VRbO2 [No. 123] / PBE / magnetic moment per atom: 0.50 μB per atom
AlFeCo2 [No. 225] / PBE+rVV10L / magnetic moment per atom: 1.25 μB per atom; vs measured: saturation moment per atom 1.38 μB (at 4.2 or 5 K)
FeLaO2S [No. 123] / PBE / magnetic moment per atom: 0.64 μB per atom
CrAgO2 [No. 12] / r2SCAN / magnetic moment per atom: 0.00 μB per atom
MnAgLa4O8 [No. 65] / PBE+U / magnetic moment per atom: 0.00 μB per atom
CaFe2GeO6 [C2] / PBE+U / magnetic moment per atom: 0.00 μB per atom
In4Ni10Mn5Sb [No. 166] / PBE / magnetic moment per atom: 1.05 μB per atom
MnNiZnSn [P4mm] / rSCAN / magnetic moment per atom: 0.92 μB per atom
LiMnPO4 [P-421m] / revPBE (remark: not the ground state) / magnetic moment per atom: 0.71 μB per atom
FeCuAgO2 [No. 62] / r2SCAN / magnetic moment per atom: 0.00 μB per atom
VGe3 [No. 223], ε_[111] = -1.5%, uniaxial / PBEsol / magnetic moment per atom: 0.38 μB per atom
layered Li2MnO3 [C2/m], -1.5% biaxial strain in the (001) plane / LDA / magnetic moment per atom: 0.00 μB per atom
BaNbMnAs2 [I-4m2] / optB88-vdW / magnetic moment per atom: 0.39 μB per atom
Cr4MgO8 [No. 216], ferromagnetic (001) planes stacked antiferromagnetically / PBE / magnetic moment per atom: 0.00 μB per atom
L12 Ni3Fe [Pm-3m] / revPBE / magnetic moment per atom: 1.24 μB per atom; vs measured: saturation moment per atom 1.2 μB (Cu3Au type, 0 K, ordered state)
FeCr2PtO6 [Cmmm] / PBE+U / magnetic moment per atom: 1.02 μB per atom
ReMoSSe3 [No. 156] / PBE / magnetic moment per atom: 0.03 μB per atom
NiPdCoFe [No. 47], (100)-plane biaxial strain: -1.5% / PBE / magnetic moment per atom: 1.38 μB per atom; vs measured: unstrained NiPdCoFe (alloy, Fm-3m): saturation moment per atom 1.453 μB (50 K, isothermal magnetization)
half-Heusler FeNiSb / r2SCAN (remark: not the ground state) / magnetic moment per atom: 1.32 μB per atom; vs measured: saturation moment per atom 0.787 μB (C1_b half-Heusler)
CoNi3SiV3 [No. 6] / LDA / magnetic moment per atom: 0.15 μB per atom
Zr2MoSe6 [No. 12] / rev-vdW-DF2 (remark: not the ground state) / magnetic moment per atom: 0.12 μB per atom
V2WTiO8 [Pm] / PBE / magnetic moment per atom: 0.27 μB per atom
VNbTi2S8 [No. 47], [010]–[100] shear strain: +3% / SCAN / magnetic moment per atom: 0.13 μB per atom
MoCoS2Se2, nanosheet, ε_yy = +3%, other strain components zero, y in-plane and ⊥ shortest lattice vector / PBEsol / magnetic moment per atom: 0.16 μB per atom
NiCoSi2 [No. 25] / PBEsol / magnetic moment per atom: 0.07 μB per atom
VLaO3 [No. 167], [11-20]–[1-100] shear strain: +3% / AM05 / magnetic moment per atom: 0.40 μB per atom
TlNiO3 [R3c] / PBE / magnetic moment per atom: 0.10 μB per atom
MoHfCl6 [No. 149], at p = 3 GPa / vdW-DF-C09 / magnetic moment per atom: 0.25 μB per atom
K2NiF4 [I4/mmm], +2.4% biaxial strain in the (001) plane / PBEsol / magnetic moment per atom: 0.29 μB per atom
layered perovskite RuSr2O4 [No. 139] / PBE / magnetic moment per atom: 0.04 μB per atom
PtNi2Co2Si3 [No. 6], keeping the Co2Ni2GeSi3 lattice / revPBE / magnetic moment per atom: 0.12 μB per atom
MnSbSe2I [No. 12], (001)-plane biaxial strain: +4.5%, cell clamped out of plane / PBE / magnetic moment per atom: 1.00 μB per atom